Calculated properties

Q: What does rSCAN give for Ti₃SnO [Cmcm]?
A: The density of states within about 0.4 eV of the Fermi level is 0.754 states/eV per atom.

Q: What does PBEsol give for Sr₂Cr₃As₂O₂ [C2]?
A: The density of states within about 0.4 eV of the Fermi level is 0.508 states/eV per atom, the spin polarisation near the Fermi level is 39.11 % and the largest spin moment on one atom is 2.702 μB.
Experimentally, Sr2Cr3As2O2 (I4/mmm) has an ordered moment of 2.19 μB (for Cr, 4 K, neutron powder diffraction).

Task: estimate the HSE06 result for a Li_Au center (site 6 of 7) in Pd₂Au₇CuSn₆ [Pm] (1 out of 14).
Answer: density of states within about 0.4 eV of the Fermi level 0.291 states/eV per atom

Task: estimate the HSE06 result for a Ca_Sb× center in Ca₂Pt₃Sb [R-3m] (calculated in a cell of 24 atoms).
Answer: density of states within about 0.4 eV of the Fermi level 0.411 states/eV per atom

Task: estimate the SOGGA result for a Cr_V center (site 2 of 2) in V₄InC₂As [P-6m2] (1 out of 16).
Answer: density of states within about 0.4 eV of the Fermi level 0.631 states/eV per atom

Task: estimate the PBEsol result for BaSr₂Au₃In₉ [Fmm2].
Answer: density of states within about 0.4 eV of the Fermi level 0.404 states/eV per atom and energy of mixing from BaAuIn3 and SrAuIn3 in the I4mm structure 2.092 meV/atom

Q: What does SOGGA give for HfZr₂Pd [P4/mmm]?
A: The density of states within about 0.4 eV of the Fermi level is 0.953 states/eV per atom.

Task: estimate the r2SCAN+rVV10 result for Ti₄TaRu₃Al₂ [P4mm].
Answer: density of states within about 0.4 eV of the Fermi level 0.868 states/eV per atom

Task: estimate the r²SCAN result for a Eu_Sr center in Sr₂Mg₅In₃ [C222] (1 out of 6).
Answer: density of states within about 0.4 eV of the Fermi level 0.574 states/eV per atom, spin polarisation near the Fermi level 24.90 %, net spin moment of the cell 7.189 μB and largest spin moment on one atom 7.016 μB

Q: What does LAK give for RaCoTeO6 [P312]?
A: The density of states within about 0.4 eV of the Fermi level is 0.306 states/eV per atom, the spin polarisation near the Fermi level is -98.53 % and the largest spin moment on one atom is 0.705 μB.

Q: What does optB88-vdW give for La₂Sc₂Ge₂C [I4/mmm] (remark: doubtful: the average over energy may be far from the value at the Fermi level itself, and can even change the other way)?
A: The density of states within about 0.4 eV of the Fermi level is 0.329 states/eV per atom.

Q: What does OFR2 give for Cd substituting for Au in Rh3AuZn4 [Pmmm] (1 in 4)?
A: The density of states within about 0.4 eV of the Fermi level is 0.333 states/eV per atom.

Task: estimate the PBEsol result for a Nb_W center in lead cobalt tungstate (Pb₂CoWO₆) [C2/m] (1 out of 4) (remark: not the ground state).
Answer: density of states within about 0.4 eV of the Fermi level 0.357 states/eV per atom, spin polarisation near the Fermi level -86.11 %, net spin moment of the cell 13 μB and largest spin moment on one atom 2.667 μB

Q: What does HSE12s give for a Ge_Tl center in AgCuTl₂Cl₆ [I4/mmm] (1 out of 8)?
A: The density of states within about 0.4 eV of the Fermi level is 0.197 states/eV per atom.

Task: estimate the OFR2 result for a Ta_Co× center in TaRuCoZn [F-43m] (calculated in a cell of 32 atoms).
Answer: density of states within about 0.4 eV of the Fermi level 0.432 states/eV per atom

Q: What does HSE06 give for a Zr_Hf center in HfTiGe [P31m] (1 out of 9)?
A: The density of states within about 0.4 eV of the Fermi level is 0.421 states/eV per atom.